First-principles data

We ran HSE06 on a neutral F interstitial in NaInTiF6 in P312 (27-atom cell) and found that its calculated max. energy gap near E$_{F}$ is 3.169 eV, its calculated energy gap between occupied and unoccupied states is 1.914 eV, its net spin magnetization integrated over the cell is 1 μ_B and its largest local spin magnetic moment μ$_{spin}$ is 0.519 μ_B.
When lutetium incorporated on the calcium sublattice in sodium calcium aluminum antimonide (Na$_{3}$Ca$_{3}$AlSb$_{4}$) in P6$_{3}$mc, hexagonal (on 1 of 12 sublattice sites) is calculated with LDA, the calculated max. energy gap near E$_{F}$ is 0.255 eV and the calculated energy gap between occupied and unoccupied states is 0.000 eV.
When neutral antisite lithium on the silicon sublattice in NaLiSiH$_{6}$ in P312, trigonal (72-atom supercell) is calculated with HSE06, the calculated max. energy gap near E$_{F}$ is 1.834 eV and the calculated energy gap between occupied and unoccupied states is 0.000 eV.
When yttrium incorporated on the silver sublattice in delafossite AgInO$_{2}$ in R-3m, rhombohedral (on 1 of 16 sublattice sites) is calculated with EV93, the calculated max. energy gap near E$_{F}$ is 0.519 eV and the calculated energy gap between occupied and unoccupied states is 0.000 eV. As measured, undoped AgInO2 (α, delafossite, R-3m) has a band gap of 1.9 eV.
We ran HSE06 on neutral interstitial aluminum in calcium aluminum selenide (CaAl$_{2}$Se$_{4}$) in Cccm, orthorhombic (28-atom supercell) (remark: doubtful: the run may have ended in a false, metastable or unconverged electronic or spin state) and found that its calculated max. energy gap near E$_{F}$ is 2.375 eV, its net spin magnetization integrated over the cell is 0.000 μ_B and its largest local spin magnetic moment μ$_{spin}$ is 0.000 μ_B.
When lanthanum incorporated on the tantalum sublattice in M-type GdTaO$_{4}$ in C2/c, monoclinic (on 1 of 4 sublattice sites) is calculated with HISS, the calculated max. energy gap near E$_{F}$ is 3.346 eV, the calculated energy gap between occupied and unoccupied states is 2.627 eV, the net spin magnetization integrated over the cell is 26 μ_B and the largest local spin magnetic moment μ$_{spin}$ is 6.929 μ_B.
We ran HSE06 on Au substituting for Pt in Hf2PtNiSi2 in R3m (1 in 4) and found that its calculated max. energy gap near E$_{F}$ is 0.980 eV and its calculated energy gap between occupied and unoccupied states is 0.000 eV.
When yttrium hafnium zirconium oxide (Y$_{4}$HfZrO$_{10}$) in P-1, triclinic is calculated with r2SCAN, the calculated max. energy gap near E$_{F}$ is 4.937 eV and the calculated energy gap between occupied and unoccupied states is 4.937 eV.
We ran GW (G₀W₀@r2SCAN) on osmium incorporated on the ruthenium sublattice in FeSi-type RuSi in P2$_{1}$3, cubic (on 1 of 16 sublattice sites) and found that its calculated max. energy gap near E$_{F}$ is 0.423 eV and its calculated energy gap between occupied and unoccupied states is 0.423 eV. In experiments on undoped RuSi (P213), the band gap is 0.26 eV (electrical transport).
When ScGaN2 in R-3m is calculated with DD-PBE0, the calculated max. energy gap near E$_{F}$ is 2.233 eV and the calculated energy gap between occupied and unoccupied states is 2.233 eV.
When neutral hydrogen in an interstitial position in potassium platinum gold oxide (K$_{5}$PtAuO$_{2}$) in P4/mmm, tetragonal (36-atom supercell) is calculated with HSEsol, the calculated max. energy gap near E$_{F}$ is 0.340 eV, the calculated energy gap between occupied and unoccupied states is 0.000 eV, the net spin magnetization integrated over the cell is 1 μ_B and the largest local spin magnetic moment μ$_{spin}$ is 0.132 μ_B.
We ran HSE06 on lithium incorporated on the zinc sublattice in magnesium zinc oxide (Mg$_{2}$ZnO$_{3}$) in P4$_{2}$/mmc, tetragonal (on 1 of 4 sublattice sites) and found that its calculated max. energy gap near E$_{F}$ is 3.354 eV, its calculated energy gap between occupied and unoccupied states is 0.000 eV, its net spin magnetization integrated over the cell is 1 μ_B and its largest local spin magnetic moment μ$_{spin}$ is 0.139 μ_B.
We ran HSE06+D3(BJ) on Se substituting for Br in NbOCl2Br in C2 (1 in 6) (remark: doubtful) and found that its calculated max. energy gap near E$_{F}$ is 1.548 eV.
We ran TASK on GaAl$_{5}$P$_{3}$As$_{3}$ in Pmm2, orthorhombic and found that its calculated max. energy gap near E$_{F}$ is 2.261 eV and its calculated energy gap between occupied and unoccupied states is 2.261 eV.
We ran HSE06 on rubidium incorporated on the cesium sublattice in Cs$_{2}$PtF$_{4}$Cl$_{2}$ in I4/mmm, tetragonal (on 1 of 8 sublattice sites) and found that its calculated max. energy gap near E$_{F}$ is 3.515 eV and its calculated energy gap between occupied and unoccupied states is 3.515 eV.
When lead incorporated on the silicon sublattice (next to 4 Si) in ordered Si$_{0.5}$Sn$_{0.5}$ in I-4, tetragonal (on 1 of 15 sublattice sites) is calculated with HSE06, the calculated max. energy gap near E$_{F}$ is 0.898 eV and the calculated energy gap between occupied and unoccupied states is 0.898 eV.
When silver incorporated on the palladium sublattice in palladium tin sulfide (PdSnS$_{4}$) in P2/m, monoclinic (with 25% silver) is calculated with HSE06+D3(BJ), the calculated max. energy gap near E$_{F}$ is 0.227 eV and the calculated energy gap between occupied and unoccupied states is 0.000 eV.
We ran HSE06 on SnGe$_{2}$Si$_{9}$ in R3, rhombohedral and found that its calculated max. energy gap near E$_{F}$ is 0.912 eV and its calculated energy gap between occupied and unoccupied states is 0.912 eV.
We ran DD-RSH-CAM on BaCaHf2O6 in Imm2 and found that its calculated max. energy gap near E$_{F}$ is 6.976 eV and its calculated energy gap between occupied and unoccupied states is 6.976 eV.
When Hg4SSe2Te in Pmm2 is calculated with PBE0 (remark: doubtful), the calculated max. energy gap near E$_{F}$ is 0.380 eV and the calculated energy gap between occupied and unoccupied states is 0.380 eV.
We ran DD-RSH-CAM on Te substituting for Cl (2-fold site) in H4CdCN2OCl2 in P-1 (1 in 8) (remark: doubtful) and found that its calculated max. energy gap near E$_{F}$ is 3.049 eV.
We ran GAM on calcium incorporated on the niobium sublattice in ferroelectric LiNbO$_{3}$ (on 1 of 8 sublattice sites) and found that its calculated max. energy gap near E$_{F}$ is 2.835 eV and its calculated energy gap between occupied and unoccupied states is 0.635 eV. In the lab, undoped LiNbO3 (R3c) shows a band gap of 4.0 eV (approximate value).
When a neutral oxygen vacancy in BaCdOPo in P6$_{3}$mc, hexagonal (32-atom supercell) is calculated with HSE06, the calculated max. energy gap near E$_{F}$ is 1.438 eV and the calculated energy gap between occupied and unoccupied states is 1.438 eV.
When nitrogen incorporated on the selenium sublattice in AgIn$_{5}$S$_{4}$Se$_{4}$ in P-42m, tetragonal (on 1 of 8 sublattice sites) is calculated with HISS, the calculated max. energy gap near E$_{F}$ is 1.422 eV, the calculated energy gap between occupied and unoccupied states is 1.422 eV, the net spin magnetization integrated over the cell is 1 μ_B and the largest local spin magnetic moment μ$_{spin}$ is 0.789 μ_B.
We ran HSE06 on a neutral bromine vacancy (site 2 of 2) in potassium strontium tin bromide (K$_{2}$SrSnBr$_{6}$) in R3, rhombohedral (30-atom supercell) and found that its calculated max. energy gap near E$_{F}$ is 2.226 eV, its calculated energy gap between occupied and unoccupied states is 1.577 eV, its net spin magnetization integrated over the cell is 1 μ_B and its largest local spin magnetic moment μ$_{spin}$ is 0.367 μ_B.
When V substituting for Si in HfSiO4 in I41/amd (1 in 8) is calculated with HSE06 (remark: doubtful), the calculated max. energy gap near E$_{F}$ is 2.705 eV. Experimentally, undoped HfSiO4 (amorphous) has a band gap of 6.0 eV.
When Zr substituting for V in NbVO5 in Pnma (1 in 4) is calculated with DD-RSH-CAM (remark: doubtful: a hybrid seldom loses a moment, so this one has probably kept a false state from its start), the calculated max. energy gap near E$_{F}$ is 2.588 eV, the calculated energy gap between occupied and unoccupied states is 0.000 eV, the net spin magnetization integrated over the cell is 0.000 μ_B and the largest local spin magnetic moment μ$_{spin}$ is 0.328 μ_B.
When wurtzite-derived Zn$_{3}$MoN$_{4}$ is calculated with N12, the calculated max. energy gap near E$_{F}$ is 2.317 eV and the calculated energy gap between occupied and unoccupied states is 2.317 eV.
When a neutral hydrogen vacancy in HCrO$_{2}$ in Cc, monoclinic (32-atom supercell) is calculated with r2SCAN, the calculated max. energy gap near E$_{F}$ is 1.970 eV and the calculated energy gap between occupied and unoccupied states is 0.067 eV. In the lab, HCrO2 (phase not stated) shows an optical gap of 3.0 eV (n-type inner layer of passive film on Cr, pH 8.5 buffer, photocurrent spectroscopy).
When scandium incorporated on the titanium sublattice in titanium vanadium molybdenum oxide (TiV$_{2}$MoO$_{6}$) in R3, rhombohedral (on 1 of 4 sublattice sites) is calculated with r2SCAN (remark: doubtful), the calculated max. energy gap near E$_{F}$ is 0.436 eV and the calculated energy gap between occupied and unoccupied states is 0.000 eV.
When CdSnPSb in I2$_{1}$2$_{1}$2$_{1}$, orthorhombic is calculated with r2SCAN0, the calculated max. energy gap near E$_{F}$ is 1.232 eV and the calculated energy gap between occupied and unoccupied states is 1.232 eV.
When In5AlAs2Sb4 in Pm is calculated with HISS, the calculated max. energy gap near E$_{F}$ is 0.636 eV and the calculated energy gap between occupied and unoccupied states is 0.636 eV.